* Au3InSn4 (P-3m1, #164), -1.5% biaxial strain parallel to (11-20): PBEsol lattice constant a 4.349 Å, lattice constant c 22.93 Å, density 10.27 g/cm³, mean distance to the nearest neighbour 2.818 Å, shortest distance from Sn to its first shell of neighbours 2.784 Å, longest distance from Sn to its first shell of neighbours 3.549 Å
* In4Ga3BN8 (Pm, #6): PBE lattice constant a 5.820 Å, lattice constant b 3.338 Å, lattice constant c 10.73 Å, density 6.307 g/cm³, mean distance to the nearest neighbour 1.917 Å, β of the conventional cell 91.36 °
* nickel monosilicide (NiSi) (Pmmn, #59), P = 4 GPa: PBE lattice constant a 2.980 Å, lattice constant b 3.269 Å, lattice constant c 4.695 Å, density 6.301 g/cm³, mean distance to the nearest neighbour 2.345 Å, shortest distance from Ni to its first shell of neighbours 2.345 Å; vs measured: NiSi (Pmmn): a = 3.021 Å (synchrotron powder XRD, on the paper's own axes); NiSi (orthorhombic, Pnma) at ambient pressure: density 5.97 g/cm³ (calculated from X-ray lattice constants)
* AgSb2Au (Cmmm, #65): LDA lattice constant a 3.072 Å, lattice constant b 5.649 Å, lattice constant c 9.927 Å, density 10.57 g/cm³, mean distance to the nearest neighbour 2.909 Å, shortest distance from Sb to its first shell of neighbours 2.900 Å
* Ru2Ir5Co5 (P3m1, #156): PBEsol lattice constant a 2.657 Å, lattice constant c 24.72 Å, density 16.02 g/cm³, mean distance to the nearest neighbour 2.526 Å, shortest distance from Ir to its first shell of neighbours 2.550 Å, longest distance from Ir to its first shell of neighbours 2.718 Å
* Ni3Ga2Sn2 (Cm, #8), -1% strain applied along the [100] axis: PBE lattice constant a 11.76 Å, lattice constant b 3.997 Å, lattice constant c 5.105 Å, density 7.958 g/cm³, mean distance to the nearest neighbour 2.506 Å, shortest distance from Ni to its first shell of neighbours 2.443 Å
* LiLa2RuO6 (P21/c), -2.25% biaxial strain in the (010) plane: PBE lattice constant a 5.438 Å, lattice constant b 5.962 Å, lattice constant c 9.408 Å, density 6.417 g/cm³, mean distance to the nearest neighbour 2.061 Å, shortest distance from Ru to its first shell of neighbours 1.957 Å; vs measured: LiLa2RuO6 (P21/c): a = 5.556, b = 5.598 Å (powder, 300 K, neutron diffraction, on the paper's own axes)
* Al4HfZrC5 (R3m, #160), -0.8% biaxial strain parallel to (0001): PBE lattice constant a 3.314 Å, lattice constant c 41.20 Å, density 5.564 g/cm³, mean distance to the nearest neighbour 2.083 Å, shortest distance from Al to its first shell of neighbours 1.942 Å, longest distance from Al to its first shell of neighbours 2.203 Å
* Rh3Co7 (P3m1, #156): PBEsol lattice constant a 2.564 Å, lattice constant c 20.24 Å, density 10.39 g/cm³, mean distance to the nearest neighbour 2.472 Å, shortest distance from Rh to its first shell of neighbours 2.544 Å, longest distance from Rh to its first shell of neighbours 2.705 Å
* NiPS3 (C2/m), +2.4% uniaxial strain along [010]: PBE+D3(BJ) (remark: not the ground state) lattice constant a 5.725 Å, lattice constant b 10.21 Å, lattice constant c 6.413 Å, density 3.444 g/cm³, mean distance to the nearest neighbour 2.123 Å, shortest distance from S to its first shell of neighbours 2.049 Å; vs measured: NiPS3 (monoclinic layered, C2/m): a = 5.815, b = 10.087, c = 6.627 Å (powder XRD, on the paper's own axes)
* HfNi2Si2 (I4/mmm, #139), +2% biaxial strain parallel to (001): PBEsol lattice constant a 3.785 Å, lattice constant c 9.402 Å, density 8.680 g/cm³, mean distance to the nearest neighbour 2.377 Å, shortest distance from Ni to its first shell of neighbours 2.243 Å, longest distance from Ni to its first shell of neighbours 2.243 Å
* NbTaV2Si4 (Pmmm, #47): PBEsol lattice constant a 3.352 Å, lattice constant b 4.437 Å, lattice constant c 7.576 Å, density 7.192 g/cm³, mean distance to the nearest neighbour 2.506 Å, shortest distance from V to its first shell of neighbours 2.480 Å
* Mg2TiGeO6 (R3, #146), -1% biaxial strain parallel to (0001): LDA lattice constant a 4.923 Å, lattice constant c 13.71 Å, density 4.590 g/cm³, mean distance to the nearest neighbour 1.880 Å, shortest distance from Mg to its first shell of neighbours 2.001 Å, longest distance from Mg to its first shell of neighbours 2.136 Å
* ordered Zr0.5Ti4.5Ge3 (Amm2, #38): PBEsol lattice constant a 5.178 Å, lattice constant b 13.26 Å, lattice constant c 7.460 Å, density 6.211 g/cm³, mean distance to the nearest neighbour 2.581 Å, shortest distance from Zr to its first shell of neighbours 2.664 Å
* ordered PtGe0.5Si0.5 (Pmn21, #31), +1.5% biaxial strain parallel to (001): PBE lattice constant a 3.710 Å, lattice constant b 5.891 Å, lattice constant c 5.987 Å, density 12.46 g/cm³, mean distance to the nearest neighbour 2.485 Å, shortest distance from Si to its first shell of neighbours 2.439 Å
* pyrite-type PtBi2 (Pa-3): PBEsol lattice constant a 6.723 Å, density 13.40 g/cm³, mean distance to the nearest neighbour 2.777 Å, shortest distance from Pt to another atom 2.777 Å; vs measured: a = 6.68 Å (pyrite type), density 13.526 g/cm³ (pyrite, 298 K)
* Ru2PtNiGe4 (Pm, #6): PBE lattice constant a 5.702 Å, lattice constant b 3.259 Å, lattice constant c 6.512 Å, density 10.24 g/cm³, mean distance to the nearest neighbour 2.451 Å, β of the conventional cell 90.29 °
* HfSnO4 (P21/m, #11), +0.5% biaxial strain parallel to (010): PBEsol lattice constant a 5.464 Å, lattice constant b 3.432 Å, lattice constant c 7.566 Å, density 8.620 g/cm³, mean distance to the nearest neighbour 2.038 Å, shortest distance from Hf to its first shell of neighbours 2.011 Å
* L10 IrMn (P4/mmm): PBE lattice constant a 2.709 Å, lattice constant c 3.610 Å, density 15.48 g/cm³, mean distance to the nearest neighbour 2.632 Å, shortest distance from Mn to its first shell of neighbours 2.632 Å, longest distance from Mn to its first shell of neighbours 2.709 Å; vs measured: a = 2.726, c = 3.643 Å (diffraction)
* CsTaS3 (P63mc, #186), +1% biaxial strain parallel to (0001): r2SCAN lattice constant a 7.491 Å, lattice constant c 6.034 Å, density 4.644 g/cm³, mean distance to the nearest neighbour 2.601 Å, shortest distance from Cs to its first shell of neighbours 3.750 Å, longest distance from Cs to its first shell of neighbours 3.832 Å
* Sb3InSe2Te4, freestanding sheet, +1.5% in-plane uniaxial strain perpendicular to the shortest lattice vector: PBE lattice constant a 4.206 Å, lattice constant b 7.459 Å, mean distance to the nearest neighbour 2.917 Å, height between the outermost atoms 6.980 Å, shortest distance from Sb to its first shell of neighbours 2.880 Å, longest distance from Sb to its first shell of neighbours 3.243 Å
* NaLiFe2F6 (Amm2), -1% uniaxial strain along [100]: PBEsol lattice constant a 7.326 Å, lattice constant b 2.841 Å, lattice constant c 10.21 Å, density 3.994 g/cm³, mean distance to the nearest neighbour 2.069 Å, shortest distance from F to its first shell of neighbours 2.025 Å
* Cr2FeSi2P10 (P21/c, #14): PBE lattice constant a 4.912 Å, lattice constant b 13.71 Å, lattice constant c 7.120 Å, β of the conventional cell 102.7 °
* MoNbTi2O8 (C2/m), at 4 GPa: PBEsol lattice constant a 9.397 Å, lattice constant b 5.803 Å, lattice constant c 4.698 Å, density 5.349 g/cm³, mean distance to the nearest neighbour 1.957 Å, shortest distance from Mo to its first shell of neighbours 1.970 Å
* Hf2CoP2 (P63/mmc, #194): PBE lattice constant a 3.799 Å, lattice constant c 12.49 Å
* W3MoTe8 (Pm), +1.5% uniaxial strain along [001]: PBE+D3(BJ) lattice constant a 6.268 Å, lattice constant b 3.479 Å, lattice constant c 13.67 Å, density 9.296 g/cm³, mean distance to the nearest neighbour 2.744 Å, shortest distance from Te to its first shell of neighbours 2.710 Å
* PtNiGeSi (Pmn21, #31), +3% strain applied along the [010] axis: PBEsol lattice constant a 3.440 Å, lattice constant b 5.675 Å, lattice constant c 5.807 Å, density 10.38 g/cm³, mean distance to the nearest neighbour 2.398 Å, shortest distance from Ni to its first shell of neighbours 2.351 Å
* TiSi2C3 (P3m1), -4.5% biaxial strain in the (0001) plane: PBEsol lattice constant a 3.006 Å, lattice constant c 15.97 Å, density 3.722 g/cm³, mean distance to the nearest neighbour 1.868 Å, shortest distance from C to its first shell of neighbours 1.841 Å, longest distance from C to its first shell of neighbours 2.071 Å
* RuCo3Si8 (R-3m, #166), P = 5 GPa: PBE lattice constant a 3.753 Å, lattice constant c 38.48 Å, density 5.333 g/cm³, mean distance to the nearest neighbour 2.292 Å, shortest distance from Si to its first shell of neighbours 2.242 Å, longest distance from Si to its first shell of neighbours 2.688 Å
* Al7P3As4 (C2, #5): PBE lattice constant a 12.59 Å, lattice constant b 5.634 Å, lattice constant c 8.907 Å, density 3.088 g/cm³, mean distance to the nearest neighbour 2.414 Å, β of the conventional cell 98.16 °
* BaBVO5 (P3221, #154): PBE+U lattice constant a 7.502 Å, lattice constant c 7.159 Å
* HfWCSi (R3m, #160), -0.8% biaxial strain parallel to (0001): r2SCAN lattice constant a 3.218 Å, lattice constant c 18.92 Å, density 11.82 g/cm³, mean distance to the nearest neighbour 2.285 Å, shortest distance from W to its first shell of neighbours 2.153 Å, longest distance from W to its first shell of neighbours 2.153 Å